{"formula": "NaNbO₃ (sodium niobium oxide)", "sg": "R3m", "case": "shear strain of +2.25% between the [1-100] and [11-20] directions", "expt.": "unstrained NaNbO3 (Pbcm): smallest direct gap = 4.45 eV (295 K, spectroscopic ellipsometry)", "xc": "HSE06@PBE", "computed smallest direct gap [eV]": 4.934}
{"formula": "V₃B₄", "sg": "Immm", "case": "(010) in-plane biaxial strain of -2%", "xc": "PET-MAD-S 1.6 (machine-learned potential)", "energy relative to the unstrained cell [meV/atom]": 13.77, "mean in-plane stress, positive in tension [GPa]": -13.39}